[MACE-MPA-0 (machine-learned potential)] CdZn3O4 (Cm): shear modulus (Hill average) = 31.17 GPa, Young's modulus (Hill average) = 85.68 GPa, Poisson's ratio (Hill average) = 0.374, longitudinal speed of sound in a polycrystal = 5.195 km/s, transverse speed of sound in a polycrystal = 2.329 km/s, elastic Debye temperature = 328.9 K
[PBEsol] GeSb₂Se₂Te₂, sheet, -0.75% equibiaxial in-plane strain: hole mass (harmonic mean over directions) = 0.360 m_e, energy relative to the unstrained cell = 0.884 meV/atom, mean in-plane stress, positive in tension = -0.899 N/m
[MACE-MPA-0 (machine-learned potential)] N₇NbTi₂Zr₄ (R3̄m): shear modulus (Hill average) = 125.7 GPa, Young's modulus (Hill average) = 325.2 GPa, elastic constant C11 = 420.5 GPa, elastic constant C12 = 169.9 GPa, elastic constant C13 = 198.4 GPa, elastic constant C33 = 386.5 GPa
[PBEsol] AgCl₆Cs₂In double perovskite (Fm3̄m), uniaxial strain ε = +2% along [111] (remark: doubtful): hole mass (harmonic mean over directions) = 0.622 m_e
[GFN1-xTB (tight binding)] AlIn₃N₄ (P3m1): elastic constant C44 = 24.55 GPa, Poisson's ratio (Hill average) = 0.334, Vickers hardness (empirical estimate) = 4.532 GPa, longitudinal speed of sound in a polycrystal = 4.676 km/s, transverse speed of sound in a polycrystal = 2.335 km/s, elastic Debye temperature = 308.8 K
[PBEsol] O₆SiSnZn₂ (R3), +1.2% equibiaxial strain in (0001): strain normal to the (0001) plane = -0.849 %
[PBE] SnGeO4 (P21/c), +3% biaxial strain in the (001) plane, other dimensions held (remark: doubtful: the gap is so narrow that the bands may be inverted): hole mass (harmonic mean over directions) = 2.184 m_e
[rev-vdW-DF2] S₂SeTeTi₂ (P3m1): calculated band gap = 0.00 eV
[SevenNet-0 (machine-learned potential)] CuNi₂S₄ (Fd3̄m): energy of formation = -0.30 eV/atom
[PBEsol] C38-type AlGeMn: density of states within about 0.2 eV of the Fermi level = 0.543 states/eV per atom, spin polarisation near the Fermi level = -44.93 %, largest spin moment on one atom = 1.795 μB; vs experimental value: ordered moment = 1.7 μB (Cu2Sb type, for Mn, M(I) site)
[PBEsol] layered LiNiO₂ (R3̄m): density of states within about 0.2 eV of the Fermi level = 0.593 states/eV per atom, mean Fermi velocity = 1.645 10⁵ m/s, spin polarisation near the Fermi level = 99.94 %, shear modulus (Hill average) = 36.88 GPa, Young's modulus (Hill average) = 101.5 GPa, elastic constant C11 = 228.9 GPa
[PET-MAD-S 1.6 (machine-learned potential)] Ag₂AsSbSr₂ (P6̄m2): energy of formation = -0.89 eV/atom
[GFN1-xTB (tight binding)] MoSe₆W (Pmma), 2 GPa (remark: doubtful: it relaxed to a cell whose proportions differ from the given one's by over 8%): volume = 29.8 Å³/atom
[PBE] HfO₈Ti₃ (P2/m), +1.2% equibiaxial strain in (001): lattice constant a = 4.748 Å, lattice constant b = 3.085 Å, lattice constant c = 9.257 Å, density = 5.513 g/cm³, mean distance to the nearest neighbour = 1.994 Å, shortest distance from Ti to its first shell of neighbours = 1.987 Å
[PBE0@PBE] InGaN2 (P3m1), at 3 GPa: calculated smallest direct gap = 2.084 eV; vs experimental value: In0.5Ga0.5N (alloy, wurtzite, P63mc): band gap = 1.75 eV (film, 295 K, optical absorption)
[WC] C₂LaNi (Amm2): density of states within about 0.2 eV of the Fermi level = 0.525 states/eV per atom, mean Fermi velocity = 2.898 10⁵ m/s